Formula	Symmetry	Functional	Result	measured
YCo3B2	P6/mmm	vdW-DF-cx	unit-cell parameter a 4.952 angstrom; length of lattice vector c 3.007 angstrom	a = 5.051, c = 3.035 Å (diffraction)
diaspore (AlO(OH))	Pnma	HSEsol	E_form -2.5 eV/atom	formation enthalpy = -1001.3 kJ/mol (diaspore, 298.15 K)